Simulation summary

In the lab, MnTe2 (Pa-3) shows a formation enthalpy of -125 kJ/mol (at 298 K, from electromotive forces at 300–450 K).
Q: What does DFT-LDA give for manganese telluride (MnTe2) (Pa-3, no. 205) (remark: doubtful)?
A: The energy of formation is -0.06 eV per atom.

Q: What does GGA-PBE give for cadmium scandium oxide (CdSc2O4) (Fd-3m, no. 227) (on the lattice of CdIn2O4)?
A: The lowest optical phonon at the zone centre (negative if imaginary) is 108.5 cm⁻¹.